Computed values

Cs2In2(Te4O10)(TeO3)2 in P-1, triclinic by DFT (LDA) => enthalpy of formation -1.52 eV atom⁻¹
ErPdSb in F-43m, cubic by r2SCAN0 (remark: 4f levels left out) => theoretical energy gap 1.07 eV [observed: band gap = 0.28 eV (polycrystal, Arrhenius slope of high-temperature resistivity)]
sodium metaborate (NaBO2) in R-3c, rhombohedral by vdW-DF3-opt2 => theoretical energy gap 4.21 eV
C15 GdFe2 by r2SCAN+D4 => spin moment of gadolinium 7.61 μ_B, spin moment of iron 2.63 μ_B
h-holmium manganite by revPBE+D3 => compression modulus 158 GPa
Heusler Ru2TiSn in Fm-3m by DFT-PBEsol => cell volume per atom 15.1 Å^3/atom
orthorhombic germanium(II) sulfide, lattice parameters and atomic positions from r2SCAN+rVV10 by r2SCAN+rVV10 with independent particles and r2SCAN+rVV10's gap (remark: at long wavelengths) => optical index n 3.36, birefringence magnitude 0.0738 [observed: refractive index = 3.267 (at 589 nm)]
NaIn(TeO3)2 in Pbca, orthorhombic by r2SCAN+D3 => lattice constant a 8.225 Å, b 13.559 Å, cell length c 10.639 Å [observed: a = 8.265, b = 13.568, c = 10.673 Å (298 K, diffraction, on the paper's own axes)]
CsOH in Cmc21 by PBE+D3 => cell volume per atom 18.6 Å^3/atom
ErPt3 in Pm-3m, cubic by OFR2 => lattice constant a 4.046 Å [observed: a = 4.05 Å (ordered Cu3Au type)]
chalcopyrite lithium gallium ditelluride by BEEF-vdW => lattice constant a 6.415 Å, cell length c 12.130 Å [observed: a = 6.338, c = 11.701 Å (chalcopyrite, 300 K, powder XRD)]
thortveitite-type manganous pyrophosphate in C2/m, monoclinic by r2SCANh (remark: in its own antiferromagnetic order) => magnetic moment 0.00 μB/atom